DFT results

At the r²SCAN level, VAgSi2 in P4/mmm shows a volume per atom of 14.7 Å^3/atom.
At the LDA level, Al2CO in P-4m2 (remark: doubtful: it includes the strain energy of another functional's geometry) shows a ΔH_f of -1.42 eV atom⁻¹.
According to PBEsol, HfScCu in P4/nmm has a ΔH_f of -0.13 eV atom⁻¹.
At the vdW-DF3-opt1 level, La3As2Te in Immm shows a ΔH_f of -1.63 eV atom⁻¹.
According to r²SCAN, Sr2SeH2 in P-3m1 has a m_h* (harmonic average over directions) of 0.568 m0.
At the HSE06 level, ordered K3AuI0.5Br1.5 in C2 (remark: without LO-TO splitting) shows a highest optical phonon frequency at Γ of 132 1/cm.
According to PET-MAD-S 1.6 (machine-learned potential), Na3WO3F3 in R3 (ε = +2.4% along [0001], all other strain components zero) has an energy relative to the unstrained structure of 1.704 meV atom⁻¹ and a σ (uniaxial, tension positive) of 1.679 GPa.
According to MACE-MPA-0 (machine-learned potential), SrCaSn2O6 in Imm2 has a wavenumber of the lowest-lying optical phonon at the Brillouin zone centre (negative if imaginary) of -29.44 1/cm.
According to SevenNet-0 (machine-learned potential), corundum-type V2O3 in R-3c (ε_[0001] = +0.8%, uniaxial) has a volume per atom of 10.8 Å^3/atom. Experimentally, unstrained V2O3 (R-3c) has a volume of 9.91 Å³/atom (diffraction).
At the r²SCAN level, MgInAlSeS3 in P1 shows a maximum zone-centre phonon frequency ω_max of the modelled cell of 445.2 1/cm and an E_mix (ref. MgInAlSe4 and MgInAlS4, both I-4) of 2.386 meV atom⁻¹.
According to MS-PBEl, SrAuP in P-6m2 has a ΔH_f of -0.93 eV atom⁻¹.
At the r2SCAN+rVV10 level, In2MnZnF6 in Fm-3m (-1% biaxial strain in the (110) plane) shows a net magnetization of 0.50 μB per atom.
According to r2SCAN+rVV10, Ba2HfMnO6 in Fm-3m (remark: not the ground state) has a ΔH_f of -3.19 eV atom⁻¹.
According to r²SCAN, Ag2Ru5 in I4/mmm has a ΔH_f of 0.25 eV atom⁻¹.
At the r²SCAN level, SrPtAl2Si in I4mm shows a ΔH_f of -0.84 eV atom⁻¹.
At the PET-MAD-S 1.6 (machine-learned potential) level, InAl2N3 in P-3m1 (6 GPa) shows a volume per atom of 9.4 Å^3/atom.
According to PBEsol, Hf2ZnN in Cmcm has a volume per atom of 14.7 Å^3/atom.
According to HSE06, CdSn4Se5 in I4/m (remark: doubtful: it includes the strain energy of another functional's geometry) has a ΔH_f of -0.42 eV atom⁻¹.
According to r2SCAN+D3(BJ), TiNbGe in Ima2 has a volume per atom of 16.3 Å^3/atom.
According to r²SCAN, ordered In0.5Ga0.25Al0.25P in Pm (ε_[010] = -3%, uniaxial) has a volume per atom of 22.6 Å^3/atom.
At the PBEsol level, Ca2RhZn3 in R-3m (remark: without LO-TO splitting) shows a highest optical phonon frequency at Γ of 218 1/cm.
At the HSE06 level, Cs3Cl2I in P-3m1 shows a calculated minimum direct band gap of 4.886 eV.
According to RPA@r2SCAN, CsGaH4 in F-43m has a ΔH_f of -0.24 eV atom⁻¹.
According to WC, A15 Nb3Ir has a DOS near E_F (about ±0.4 eV) of 0.768 states/eV per atom.
According to SevenNet-l3i5 (machine-learned potential), LiCu2SbS4 in I-42m has a θ_D from the mean sound velocity of 252.6 K.
According to optB88-vdW, HfSi2 in P6_422 has a DOS near E_F (about ±0.2 eV) of 0.362 states/eV per atom.
At the GLLB-SC level, Pb4SSe3 in P4/mmm shows a calculated minimum direct band gap of 0.950 eV.
At the r²SCAN level, ordered ZnSn0.5Ge0.5N2 in I-4 (ε_[001] = +0.5%, uniaxial) (remark: without LO-TO splitting) shows a highest optical phonon frequency at Γ of 719 1/cm.
At the WC level, RbLi2Sb in R3m shows a volume per atom of 32.2 Å^3/atom.
According to LDA, Pt5SiP in P4/mmm has a volume per atom of 14.5 Å^3/atom.
According to r²SCAN, Ca3S2BrCl in Cm has a ΔH_f of -2.47 eV atom⁻¹.
At the SevenNet-l3i5 (machine-learned potential) level, BaHN in I4mm (remark: without LO-TO splitting) shows a highest optical phonon frequency at Γ of 2989 1/cm.